Task: estimate the SevenNet-0 (machine-learned potential) result for Ba1 Fe2 O6 Zr1 (R3) (remark: without LO-TO splitting).
Answer: highest zone-center phonon frequency 649 cm⁻¹

Q: What does PBEsol give for Ag2 Nb1 O6 Ta1 (R3) (-2% biaxial strain in the (0001) plane)?
A: The mean electron effective mass is 0.50 electron masses.

Q: What does r²SCAN give for PbRuO3 (Pm-3m)?
A: The density of states within about 0.2 eV of the Fermi level is 0.274 states/eV per atom, the spin polarisation near the Fermi level is -52.84 % and the largest spin moment on one atom is 1.179 μB.

Q: What does rigid-ion Morse (force field) give for cubic BaSnO3 (Pm-3m)?
A: The longitudinal speed of sound in a polycrystal is 6.207 km/s, the transverse speed of sound in a polycrystal is 3.581 km/s and the elastic Debye temperature is 490.7 K.
When BaSnO3 (Pm-3m) is measured, the longitudinal speed of sound is 6150 m/s (cubic, single crystal, 298 K, flux-grown), the transverse speed of sound is 3.82 km/s (polycrystal, 95% dense, 295 K, ultrasonic pulse-echo) and the Debye temperature is 522 K (ceramic, from elastic constants, 95% dense, ultrasonic pulse-echo).

Task: estimate the PBE result for a 2D slab of S2 W1.
Answer: electron affinity 3.87 eV

Q: What does PBEsol give for Cu2 Ge1 Hf1 O6 (R3) (at 4 GPa)?
A: The volume is 10.2 Å³ per atom.

Q: What does PBE give for Hf2GaAl (Cmmm) (+2% biaxial strain in the (010) plane, other dimensions held)?
A: The mean distance to the nearest neighbour is 2.990 Å, the shortest distance from Ga to its first shell of neighbours is 2.990 Å and the longest distance from Ga to its first shell of neighbours is 3.074 Å.

Task: estimate the PBE result for Cd3 Ta1 (Pm-3m) (+1% biaxial strain in the (001) plane, other dimensions held).
Answer: density of states within about 0.2 eV of the Fermi level 0.404 states/eV per atom, mean Fermi velocity 4.956 10⁵ m/s, energy relative to the unstrained cell 1.965 meV/atom and mean in-plane stress, positive in tension 2.064 GPa

Task: estimate the PBE result for Ir1 Mg1 P2 (R3m) (at 2 GPa).
Answer: density of states within about 0.2 eV of the Fermi level 0.484 states/eV per atom and mean Fermi velocity 5.175 10⁵ m/s

Task: estimate the r2SCAN+D4 result for Ag2 S1 (P4_32_12).
Answer: volume 19.8 Å³ per atom
Experiment gives Ag2 S1 (P21/c) a volume of 18.90 Å³/atom (diffraction).

Task: estimate the LDA result for a 2D slab of Bi1 Sb1 Se2 Te1 (+2.25% biaxial strain in its plane) (remark: without LO-TO splitting).
Answer: highest zone-center phonon frequency 181 cm⁻¹

Q: What does vdW-DF-cx give for Ge1 Hf3 Si3 Ta1 (Pm) (remark: doubtful: the cells may differ in a second way, such as a distortion that only some of them made, so their differences needn't come from the stated change)?
A: The density of states within about 0.2 eV of the Fermi level is 0.391 states/eV per atom.